DFT (PBEsol) run on trigonal Ti2HfCN2 in P3m1, neutral vacancy on the Ti sublattice (V_Ti) (next to 6 N), +2.4% biaxial strain in the (0001) plane, 24-atom supercell finished: average DOS within approximately ±0.4 eV of the Fermi level = 0.230 states/eV per atom
GFN1-xTB (tight binding) run on trigonal NbWSSe3 in P3m1, neutral Se on the S site (Se_S), 24-atom supercell finished: average DOS within approximately ±0.4 eV of the Fermi level = 0.548 states/eV per atom
DFT (PBEsol) run on trigonal Pd2In3 in P-3m1 (remark: doubtful) finished: average DOS within approximately ±0.4 eV of the Fermi level = 0.343 states/eV per atom
DFT-LDA run on trigonal CaCdSn in P31m, neutral vacancy on the Cd sublattice (V_Cd), 27-atom supercell (remark: doubtful) finished: average DOS within approximately ±0.4 eV of the Fermi level = 0.253 states/eV per atom
r2SCAN meta-GGA run on tetragonal V5B2Si in I4/mcm, Nb replacing vanadium (Nb_V) (14-fold site), 5% Nb doping finished: average DOS within approximately ±0.4 eV of the Fermi level = 0.441 states/eV per atom
r2SCAN meta-GGA run on nickel (Ni) finished: average DOS within approximately ±0.4 eV of the Fermi level = 1.202 states/eV per atom, degree of spin polarisation around EF = -77.38 %, largest local spin magnetic moment μ_spin = 0.749 μ_B [measured: ordered moment 0.6 μB (for Ni, reduced to saturation at 0 K)]
DFT (PBEsol) run on Ti2NbTa2C5 in R3m, W substituting for Ti (site 1 of 2), 25% W finished: average DOS within approximately ±0.4 eV of the Fermi level = 0.323 states/eV per atom
DFT (PBE) run on shandite Rh3Sn2S2, Bi replacing S (Bi_S), substituted fraction x = 1/8 (remark: doubtful) finished: average DOS within approximately ±0.4 eV of the Fermi level = 0.461 states/eV per atom
DFT (PBE) run on cubic Laves phase yttrium dialuminide, neutral vacancy on the Y sublattice (V_Y), 24-atom supercell (remark: doubtful) finished: average DOS within approximately ±0.4 eV of the Fermi level = 0.462 states/eV per atom
DFT (PBEsol) run on WTiO4 in Cm (remark: doubtful: the cell isn't fully relaxed) finished: average DOS within approximately ±0.4 eV of the Fermi level = 0.224 states/eV per atom
r2SCAN meta-GGA run on monoclinic ZrTa4C5 in C2/m, neutral interstitial O (O_i), 30-atom supercell finished: average DOS within approximately ±0.4 eV of the Fermi level = 0.256 states/eV per atom
DFT (PBEsol) run on hexagonal Al3Ge in P6_3/mmc finished: average DOS within approximately ±0.4 eV of the Fermi level = 0.450 states/eV per atom
DFT (PBEsol) run on Ag6InSn in P4/mmm, neutral In vacancy, 32-atom cell (remark: doubtful) finished: average DOS within approximately ±0.4 eV of the Fermi level = 0.283 states/eV per atom
PBE+D3(BJ) run on Si2CGe in P63mc, neutral Si vacancy (3-fold site), 32-atom cell (remark: doubtful) finished: average DOS within approximately ±0.4 eV of the Fermi level = 0.183 states/eV per atom
DFT (PBE) run on Ni2AgSn in R-3m, Cu substituting for Ag, under +1.6% of biaxial strain in the (111) plane, 25% Cu finished: average DOS within approximately ±0.4 eV of the Fermi level = 0.628 states/eV per atom
SCAN run on tetragonal Ru2Al3 in I4/mmm finished: average DOS within approximately ±0.4 eV of the Fermi level = 0.274 states/eV per atom
AM05 run on tetragonal dicopper antimonide (Cu2Sb) in P4/nmm, Ga replacing Sb (Ga_Sb), substituted fraction x = 1/8 finished: average DOS within approximately ±0.4 eV of the Fermi level = 0.318 states/eV per atom
WC run on B2 TiRu, neutral vacancy on the Ru sublattice (V_Ru), 32-atom supercell finished: average DOS within approximately ±0.4 eV of the Fermi level = 0.389 states/eV per atom
r2SCAN meta-GGA run on Ru2CoCuAl8 in P4/mmm, neutral Ru vacancy (next to 8 Al and 2 Co), 24-atom cell finished: average DOS within approximately ±0.4 eV of the Fermi level = 0.362 states/eV per atom
DFT (PBEsol) run on Li2PdAl in F-43m, neutral Al vacancy, 64-atom cell finished: average DOS within approximately ±0.4 eV of the Fermi level = 0.374 states/eV per atom
rev-vdW-DF2 run on monoclinic Pt4SSe7 in Pm, As replacing Se (As_Se) (site 5 of 5), 7.14% As doping finished: average DOS within approximately ±0.4 eV of the Fermi level = 0.249 states/eV per atom
DFT (PBE) run on ruthenium metal (Ru), substitutional Pt atom (Pt_Ru), substituted fraction x = 1/36 finished: average DOS within approximately ±0.4 eV of the Fermi level = 0.829 states/eV per atom
DFT (PBE) run on orthorhombic RuNbO4 in Cmmm finished: average DOS within approximately ±0.4 eV of the Fermi level = 0.653 states/eV per atom
DFT (PBEsol) run on cubic Co2FeAl in Fm-3m, neutral vacancy on the Al sublattice (V_Al), 32-atom supercell (remark: doubtful: the average over energy may be far from the value at the Fermi level itself, and can even change the other way) finished: average DOS within approximately ±0.4 eV of the Fermi level = 0.487 states/eV per atom, degree of spin polarisation around EF = -8.61 %
vdW-DF-cx run on tetragonal BaCu3Ga4 in P4/mmm finished: average DOS within approximately ±0.4 eV of the Fermi level = 0.447 states/eV per atom
DFT-LDA run on SrCaZr2Al8 in Cm, neutral Al-on-Zr antisite (next to 12 Al, 1 Sr and 3 Zr), 36-atom cell finished: average DOS within approximately ±0.4 eV of the Fermi level = 0.479 states/eV per atom
optB88-vdW run on monoclinic Zr8CN7 in C2/m finished: average DOS within approximately ±0.4 eV of the Fermi level = 0.305 states/eV per atom
r2SCAN meta-GGA run on Hf2Ti4C3N3 in Cm, Fe substituting for Ti (site 1 of 4), 12.5% Fe finished: average DOS within approximately ±0.4 eV of the Fermi level = 0.279 states/eV per atom
DFT (PBE) run on EuGe2-type barium disilicide, neutral vacancy on the Si sublattice (V_Si), 54-atom supercell finished: average DOS within approximately ±0.4 eV of the Fermi level = 0.365 states/eV per atom
r2SCAN meta-GGA run on tetragonal Ba-122, P replacing As (P_As), substituted fraction x = 1/10 finished: average DOS within approximately ±0.4 eV of the Fermi level = 0.641 states/eV per atom
GFN1-xTB (tight binding) run on Si3C in P-4m2, neutral C vacancy, under +1.2% of biaxial strain in the (001) plane, 32-atom cell (remark: doubtful) finished: average DOS within approximately ±0.4 eV of the Fermi level = 0.309 states/eV per atom
DFT-LDA run on Si3Ge2Sn in P3m1, Sb substituting for Sn, 1 in 4 finished: average DOS within approximately ±0.4 eV of the Fermi level = 0.157 states/eV per atom